Computed values

Ge2Sb2Te5 (Cm), (010) surface, 9.0 Å film by LDA (remark: doubtful) => WF 4.83 eV; vs experimental value: Ge2Sb2Te5 (metastable rock salt, Fm-3m): work function 5.1 eV (film, (111) face, laser photoemission)
Au5CuSn6 (R-3), zinc incorporated on the gold sublattice (ZnAu) (site 2 of 3), 20% Zn-doped by LDA+SOC => near-Fermi-level density of states (DOS, window half-width ≈ 0.4 eV) 0.386 states/eV per atom